First-principles data

At the PBEsol level, monoclinic Ac4N2O3 (#12) shows an atomic volume of 21.1 A^3/atom.

According to r2SCAN, Ba4Zn (I4/m) has an atomic volume of 51.0 A^3/atom.

Experimentally, SiO2 (P3221) at ambient pressure has a volume of 12.56 Å³/atom (298 K, diffraction). At the non-SCC DFTB (tight binding) level, rhombohedral SiO2 (#155) (5 GPa) shows an atomic volume of 13.9 A^3/atom.

According to PBEsol, hexagonal IrB2 (#194) has an atomic volume of 9.4 A^3/atom.

At the HSE06 level, BaSr2ZrAl2O9 (P-3m1) (+1% biaxial strain in the (0001) plane) shows an atomic volume of 12.4 A^3/atom.

According to HISS, hexagonal Pt3Al (#187) has an atomic volume of 14.7 A^3/atom.

Experiment gives BiSBr (Pnma) a volume of 26.00 Å³/atom (diffraction). At the r2SCAN+D3(BJ) level, BiSBr (P-1) shows an atomic volume of 28.1 A^3/atom.

At the r2SCAN level, tetragonal SrZn2P2 (#139) shows an atomic volume of 20.0 A^3/atom.

At the HSE12 level, cubic Pb2MnTeO6 (#225) (remark: not the ground state) shows an atomic volume of 13.2 A^3/atom.

According to HSE06, orthorhombic Mg3Y6CuNi2 (#65) has an atomic volume of 24.1 A^3/atom.

At the LDA level, tetragonal Mg2CuGaSe4 (#121) shows an atomic volume of 22.9 A^3/atom.

At the LDA level, tetragonal ZrGa2Al (#123) shows an atomic volume of 16.3 A^3/atom.

According to HSE06, rhombohedral Sn5SSe3Te (#160) (uniaxial strain ε = +1.5% along [0001]) has an atomic volume of 28.3 A^3/atom.

According to r2SCAN, Ti3Fe (Immm) has an atomic volume of 14.8 A^3/atom.

At the HSE06+D3(BJ) level, V4Se3S5 (Cm) (remark: doubtful) shows an atomic volume of 17.6 A^3/atom.

According to PET-MAD-S 1.6+D3(BJ) (machine-learned potential), monoclinic K2ThSnSe3S (#6) has an atomic volume of 29.8 A^3/atom.

According to r2SCAN, tetragonal Ti5Ir4Al (#123) has an atomic volume of 15.1 A^3/atom.

According to r2SCAN, monoclinic Sc4AlGa3 (#8) has an atomic volume of 19.7 A^3/atom.

At the PBE0-1/3 level, cubic Fr2TlInCl6 (#225) shows an atomic volume of 35.0 A^3/atom.

According to optB88-vdW, tetragonal CoPb2 (#140) has an atomic volume of 21.3 A^3/atom.

At the r2SCAN level, ScNbS4 (P2/c) shows an atomic volume of 20.4 A^3/atom.

According to optB88-vdW, Ta2W7 (P-3m1) has an atomic volume of 16.5 A^3/atom.

At the r2SCAN+rVV10 level, tetragonal RuPd2PtGe2 (#115) shows an atomic volume of 15.6 A^3/atom.

At the r2SCAN level, hexagonal Mg2ZnAl (#194) shows an atomic volume of 18.9 A^3/atom.

According to SevenNet-0 (machine-learned potential), trigonal TiCr2SiC4 (#156) (remark: doubtful: it relaxed to a cell whose proportions differ from the given one's by over 8%) has an atomic volume of 10.8 A^3/atom.

At the r2SCAN level, Ga4N3P (I-42m) shows an atomic volume of 13.3 A^3/atom.

At the HSEsol level, orthorhombic HfAuAl (#38) shows an atomic volume of 17.7 A^3/atom.

At the rVV10 level, rhombohedral Bi3InS6 (#160) (biaxial ε_∥ = +1.5%, (0001) plane) shows an atomic volume of 26.2 A^3/atom.

According to PBEsol, BaSnSSe (Pmm2) has an atomic volume of 30.7 A^3/atom.

According to HSE06, BeCdZnS3 (Cm) has an atomic volume of 19.7 A^3/atom.

At the r2SCAN+rVV10 level, cubic LuNi4Au (#216) shows an atomic volume of 13.2 A^3/atom.

At the r2SCAN level, Ni2Ge (P63/mmc) (-0.5% biaxial strain in the (11-20) plane) shows an atomic volume of 11.4 A^3/atom.